Simulation summary

r²SCAN run on K2CdP2O7 (C2) finished: ΔHf = -2.30 eV atom⁻¹
r²SCAN run on Hf4Ge5Sb3 (P4mm) finished: ΔHf = -0.46 eV atom⁻¹
golden rule with model ε(q) on k·p from HSE with spin-orbit coupling, exact exchange interpolated by composition run on GaInAs2 at +2% strain finished: log10 of the direct electron Auger coefficient Cn = -28.03 cm⁶/s
PBEsol barriers and modes in the five-frequency model run on dilute Sb in Cu (300 °C) finished: log10 of the impurity diffusion coefficient in cm² s⁻¹ = -17.13
PBE perturbation theory run on Be ZIF with 2-F linkers containing Cl at the 4,5-positions finished: index of refraction (n) = 1.501
VASP (PBE, rigid bands) run on Br|Si3|CH3 with 10×10¹² electrons per cm² finished: Stark-effect gap shift ΔEg = 24 meV, V_gate = 0.833 V, SiO₂-equivalent thickness of the total gate capacitance = 1.49 nm
HSE run on ordered NaBa0.5Sr0.5As (P4/nmm) finished: theoretical smallest direct gap = 1.04 eV
HSE run on InGaS3 (Cmc2_1) finished: theoretical bandgap energy = 2.97 eV [observed: InGaS3 (P61): band gap 2.73 eV (imaging spectroscopic ellipsometry)]
r²SCAN run on (0001) Hf2CO2 surface (P-3m1) finished: surface energy = 0.49 J/m2
r²SCAN run on NaVF6 (R-3) finished: ρ_calc = 2.74 g cm⁻³, E_hull (compound itself excluded from the hull) = -100 meV atom⁻¹, cohesive energy = 4.41 eV atom⁻¹
r2SCAN+rVV10 run on ThPt5 (P6/mmm) finished: net magnetic moment μ = 0.00 μ_B/atom
r²SCAN run on Zr3Be4H (Imm2) finished: net magnetic moment μ = 0.06 μ_B/atom